Simulation summary

Formula  Symmetry  System  Functional  Remark  Result  measured
Sc<sub>4</sub>SiGeTe<sub>2</sub>  P2/m, no. 10  -  GGA-PBEsol  -  calculated bandgap 0.00 eV  -
C<sub>2</sub>H<sub>8</sub>ZnN<sub>2</sub>O<sub>4</sub>Te<sub>2</sub>  P2<sub>1</sub>/c, no. 14  at 8 GPa  DFT-LDA  -  calculated direct gap E<sub>g</sub>,dir 2.108 eV  -
Cu<sub>4</sub>Si  I4/m, no. 87  +1% uniaxial strain along [110], other dimensions held  DFT-LDA  -  near-Fermi-level density of states (DOS, window half-width ≈ 0.2 eV) 0.255 states/eV per atom  -
NaZnF<sub>3</sub> (sodium zinc fluoride)  R3c, no. 161  -  r2SCAN meta-GGA  -  mean atomic volume 11.9 Å³ per atom  NaZnF3 (Pnma): volume = 11.72 Å³/atom (293 K, diffraction)
Zr<sub>4</sub>Au<sub>4</sub>AlGa<sub>3</sub>  P-43m, no. 215  +1% uniaxial strain along [001]  r2SCAN meta-GGA  -  lowest photon energy hν with α ≥ 10 μm⁻¹ 1.403 eV; R at 589 nm 52.69 %; optical constant n at 589 nm 5.282; extinction coefficient at 589 nm 2.279; optical constant n at 193 nm 1.605; extinction coefficient at 193 nm 2.054  -
CoCuAs  F-43m  -  PET-OMat-S (machine-learned potential)  -  softest optical mode frequency at q = 0 (negative if unstable) 181.9 cm-1  -
CaAl2S4  I422  -0.8% uniaxial strain along [100]  HSEsol  doubtful  hole effective mass m<sub>h</sub>* harmonically averaged over directions 1.011 m_e  -
PdIn  Pm-3m, no. 221  +3.6% biaxial strain in the (110) plane  DFT-LDA  -  mean atomic volume 17.4 Å³ per atom  -
Zr<sub>2</sub>MnIr<sub>2</sub>CuAl<sub>2</sub>  Fmm2, no. 42  -  MS-PBEl  doubtful: it includes the strain energy of another functional's geometry  heat of formation -0.64 eV atom⁻¹  -
Ba2CaTaO6  C2/m  +1% biaxial strain in the (001) plane, other dimensions held  r2SCAN meta-GGA  -  mean distance to the closest neighbouring atom 2.181 Å; shortest Ta–neighbor distance in the first coordination shell 1.995 Å; maximum distance from Ta to its first-shell neighbors 1.996 Å  -
K<sub>2</sub>S<sub>3</sub> (potassium trisulfide)  Cmc2<sub>1</sub>, no. 36  +2.4% uniaxial strain along [100]  HSE06 hybrid DFT  -  calculated direct gap E<sub>g</sub>,dir 2.295 eV  -
C<sub>4</sub>H<sub>7</sub>BrINS<sub>2</sub>  Cc, no. 9  -3% uniaxial strain along [100]  rVV10  -  calculated direct gap E<sub>g</sub>,dir 2.182 eV  -
CeRuAsO  P4/nmm, no. 129  -  GGA-PBEsol  -  second-order elastic constant C<sub>13</sub> 84.73 GPa; second-order elastic constant C<sub>33</sub> 132.6 GPa; second-order elastic constant C<sub>44</sub> 64.54 GPa; largest atomic spin magnetic moment 0.508 μB; isotropic Poisson ratio (VRH) 0.267; longitudinal wave velocity of the polycrystalline aggregate 4.963 km s⁻¹  -
Ba<sub>3</sub>ZnSe<sub>4</sub>  R-3c, no. 167  -  GW (G₀W₀@HSE06)  -  calculated bandgap 3.09 eV  -
Xe (xenon)  Im-3m, no. 229  -  HSE06+D3  -  m<sub>e</sub>* 0.45 m_e  -
CuNb<sub>2</sub>O<sub>6</sub> (copper niobate)  C2/m, no. 12  -  TASK  not the ground state; doubtful  hole effective mass m<sub>h</sub>* harmonically averaged over directions 3.416 m_e  -
In<sub>3</sub>GaAl<sub>2</sub>P<sub>6</sub>  C222, no. 21  -  evGW@r2SCAN  -  calculated bandgap 2.18 eV  -
Co<sub>2</sub>Ni<sub>3</sub>Pt<sub>5</sub>Cu<sub>6</sub>  P1, no. 1  P1 order with 62% unlike pairs  GGA-PBEsol  -  mean atomic volume 12.3 Å³ per atom  -
CuInSnTe4  I-4  -  HSE06 hybrid DFT  doubtful  m<sub>e</sub>* 0.13 m_e  -
GaB<sub>4</sub>AsSb<sub>4</sub>  Cm, no. 8  -3.6% biaxial strain in the (001) plane, other dimensions held  mBEEF  -  near-Fermi-level density of states (DOS, window half-width ≈ 0.2 eV) 0.051 states/eV per atom  -
YSc<sub>2</sub>Sb<sub>3</sub>  I4/mmm, no. 139  -  vdW-DF-cx  -  near-Fermi-level density of states (DOS, window half-width ≈ 0.2 eV) 0.166 states/eV per atom  -
Fe2PtNiN  P4/mmm  -  r2SCAN meta-GGA  -  near-Fermi-level density of states (DOS, window half-width ≈ 0.2 eV) 0.546 states/eV per atom; spin polarization P close to the Fermi level -65.29 %; modulus of rigidity (Hill average) 69.18 GPa; Young's modulus E in the Hill approximation 187.9 GPa; second-order elastic constant C<sub>11</sub> 350.6 GPa; second-order elastic constant C<sub>12</sub> 138.0 GPa  -
Mn<sub>2</sub>IrCo<sub>2</sub>PdGa<sub>2</sub>  P-4m2, no. 115  -  BEEF-vdW  -  total magnetic moment per atom 1.14 μB/atom  -
Co<sub>6</sub>NiTa<sub>2</sub>V<sub>2</sub>  P3m1, no. 156  -  HSEsol  -  near-Fermi-level density of states (DOS, window half-width ≈ 0.4 eV) 0.424 states/eV per atom  -